{"compound": "C12H24N2S2", "space_group": "P-1", "system": "at 3 GPa", "method": "r²SCAN+rVV10", "cell volume per atom [A^3/atom]": 7.5}
{"compound": "AgAu2Bi2FrK2", "space_group": "C2/m", "method": "HSE06 hybrid DFT", "cell volume per atom [A^3/atom]": 35.0}
{"compound": "K7O4Rb", "space_group": "Imm2", "method": "MACE-MPA-0 (machine-learned potential)", "cell volume per atom [A^3/atom]": 27.4}
{"compound": "MgBi2O6", "space_group": "P42/mnm", "system": "-1% biaxial strain in the (001) plane", "method": "MACE-MPA-0 (machine-learned potential)", "cell volume per atom [A^3/atom]": 13.2}
{"compound": "TiSnPtS6", "space_group": "P3m1", "system": "+1.6% biaxial strain in the (0001) plane", "method": "rev-vdW-DF2", "cell volume per atom [A^3/atom]": 20.7}
{"compound": "La8P4SSe2", "space_group": "C2/m", "system": "-2.4% uniaxial strain along [010]", "method": "MACE-MPA-0 (machine-learned potential)", "cell volume per atom [A^3/atom]": 28.5}
{"compound": "Ga2SeY2", "space_group": "R-3m", "method": "r2SCAN meta-GGA", "cell volume per atom [A^3/atom]": 22.3}
{"compound": "alpha′-Ag3In", "space_group": "Pm-3m", "system": "+2.4% uniaxial strain along [110]", "observed": "unstrained Ag3In (Pm-3m): volume = 17.79 Å³/atom (diffraction)", "method": "vdW-DF2", "cell volume per atom [A^3/atom]": 21.8}
{"compound": "Ti8Ni3Ag", "space_group": "P4/mmm", "method": "HSE12s", "cell volume per atom [A^3/atom]": 15.1}
{"compound": "Hg5S2Te4Zn", "space_group": "Cm", "method": "PET-OMat-S (machine-learned potential)", "cell volume per atom [A^3/atom]": 32.1}
{"compound": "Cu2HPTe4", "space_group": "P1", "method": "DFT-LDA", "remark": "doubtful", "cell volume per atom [A^3/atom]": 22.8}
{"compound": "A15 Mo3Pt", "space_group": "Pm-3n", "observed": "volume = 15.50 Å³/atom (diffraction)", "method": "r²SCAN+rVV10", "cell volume per atom [A^3/atom]": 15.4}